formula, symmetry, system, functional, remark, result, experiment
trippkeite (copper(II) metaarsenite), -, -, BEEF-vdW, -, mean atomic volume 17.1 Å³/atom, volume 14.65 Å³/atom (diffraction)
orthorhombic perovskite terbium orthoferrite, -, -, HSE06+D3, "of the electrons alone, at long wavelengths", optical refractive index 2.24; double refraction 0.0470, -
marcasite-type osmium diphosphide, -, single point on the r2SCAN geometry, GLLB-SC, -, theoretical direct gap E_g^dir 1.70 eV, -
monoclinic nickel(II) tungstate, #13, -, BLYP, in its own antiferromagnetic order, total magnetic moment per atom 0.00 μ_B/atom, -